With DD-r2SCANH, we obtain for F2Mg3O4Si norbergite a computed band gap of 9.87 eV.
Calculations on Sc4Si3Y (#162) with DFT (PBE) yield a volume of 20.9 A^3/atom.
Calculations on CuGeSc (#189) (compare: elements) with DFT (PBEsol) yield a PBEsol equilibrium volume of 15.71 A^3/atom and a formation energy calculated with the PBEsol functional of -0.717 eV atom⁻¹.
Calculations on Bi2Th (#129) with r2SCAN+rVV10 yield a formation enthalpy of -0.69 eV atom⁻¹.
With r2SCAN+U fit to orders, Monte Carlo, we obtain for F4FeLi (#109) (transition: Néel) a Néel temperature TN from a fit to the energies of magnetic orderings of 101 K.
Calculations on Ta6GaSn (Pm-3) with DFT (PBE) yield a volume of 18.2 A^3/atom.
Calculations on Ca2ClFeO3 (#129) with r2SCAN meta-GGA yield a volume of 14.3 A^3/atom. In experiments on it, the volume is 14.44 Å³/atom (diffraction).
With r2SCAN+U, we obtain for CrMnO5 (#15) a site magnetic moment (max.) of 2.66 μB, a μ_0M_s of 0.40 T, a spin polarization ratio at the Fermi energy (absolute value) of 100 % and a magnetic energy difference ΔE = E_other − EFM (lowest-energy other order) of 16 meV per magnetic atom.
Calculations on Al3BEu (#221) with r2SCAN meta-GGA yield a site magnetic moment (max.) of 6.83 μB, a μ_0M_s of 0.00 T, a spin polarization ratio at the Fermi energy (absolute value) of 0.0 % and a magnetic energy difference ΔE = E_other − EFM (lowest-energy other order) of -83 meV per magnetic atom.
With r2SCAN meta-GGA, we obtain for CoH5Rb2 (#42) a computed band gap of 0.42 eV.
Calculations on Cs5CuSe3 (#25) with DFT (PBE) yield a computed band gap of 1.41 eV.
With r2SCAN meta-GGA, we obtain for titanium dioxide (TiO2) (#8) a total magnetic moment per atom of 0.00 Bohr magnetons per atom.
Calculations on chromium selenide bromide (CrSeBr) (#59) with r2SCAN+rVV10 (remark: the magnetic order is undecided) yield a site magnetic moment (max.) of 2.91 μB, a μ_0M_s of 0.49 T and a magnetic energy difference ΔE = E_other − EFM (lowest-energy other order) of 0.0 meV per magnetic atom.
With r2SCAN+rVV10, we obtain for europium(II) sulfate (EuSO4) (#85) a total magnetic moment per atom of 1.17 Bohr magnetons per atom.
With r2SCAN meta-GGA, we obtain for L10 CdPd a calculated density of 10.75 g/cc, a cohesive energy of 3.05 eV atom⁻¹ and a N(EF) of 0.23 per eV per atom.
With r2SCAN meta-GGA, we obtain for GdNaSr2Te4 (#139) a site magnetic moment (max.) of 7.03 μB, a μ_0M_s of 0.00 T and a magnetic energy difference ΔE = E_other − EFM (lowest-energy other order) of -5 meV per magnetic atom.
Calculations on ordered BeBr0.5Cl1.5 (#31) with HSE06 hybrid DFT yield a volume of 28.0 A^3/atom.
With DFT (PBE), we obtain for MgRu2Si2 (#139) a formation enthalpy of -0.51 eV atom⁻¹.
Calculations on Fe5Zn2P (I4/mcm) with r2SCAN meta-GGA yield a total magnetic moment per atom of 1.64 Bohr magnetons per atom.
With HSE06 hybrid DFT, we obtain for InORb (#12) a computed minimum vertical gap between the valence and conduction bands of 1.74 eV.
With r2SCAN+U, we obtain for KPbCrF6 (F-43m) a volume of 13.9 A^3/atom.
Calculations on Au2TiAl (Fm-3m) with r2SCAN meta-GGA yield a total magnetic moment per atom of 0.00 Bohr magnetons per atom.
Calculations on sodium thioantimonate (Na3SbS4) (#121) with r2SCAN+rVV10 yield a computed minimum vertical gap between the valence and conduction bands of 2.77 eV.
Calculations on cobalt(II) chloride (CoCl2) (#164) with r2SCAN+rVV10 yield a total magnetic moment per atom of 0.00 Bohr magnetons per atom.
With DFT (PBE), we obtain for Be2Co3Zr (#191) a formation enthalpy of -0.32 eV atom⁻¹.
Calculations on Eu2Rb2STe2 (#139) with the learned potential PET-OMATPES, at its own relaxed structure and not DFT's yield a volume after relaxation with a machine learning potential of 40.08 A^3/atom, a MLFF-predicted E_form after MLFF relaxation of -1.746 eV atom⁻¹ and a machine-learned force field energy above the hull of competing phases at MLFF-optimised geometries of 82 meV/atom.
With r2SCAN meta-GGA, we obtain for CrCuF7Sr (#15) a max. AM spin splitting of 0.29 eV, an average altermagnetic spin splitting of 0.053 eV and an energy of the lowest non-altermagnetic order relative to the lowest altermagnetic order of 0.3 meV per magnetic atom.
With HSE06 hybrid DFT, we obtain for Li8ON2 (R-3m) a computed band gap of 3.34 eV.
With optB86b-vdW, we obtain for PbO (Pmn21) a total magnetic moment per atom of 0.00 Bohr magnetons per atom.
Calculations on B33 ZrNi (Cmcm) with r2SCAN+rVV10 yield a formation enthalpy of -0.45 eV atom⁻¹. Experimentally, it has a formation enthalpy of -101 kJ/mol (298 K, direct synthesis calorimetry).
Calculations on YSF (P63/mmc) with r2SCAN meta-GGA yield a calculated density of 3.92 g/cc, an energy relative to competing phases of 40 meV/atom and a cohesive energy of 5.96 eV atom⁻¹. As measured, it has a density of 3.93 g/cm³ (hexagonal β, 293 K, directly measured, not X-ray, direct density measurement).
With r2SCAN meta-GGA, we obtain for iron(II) oxide (FeO) (#2) a volume of 9.6 A^3/atom. As measured, FeO (R-3m) has a volume of 10.04 Å³/atom (12 K, diffraction).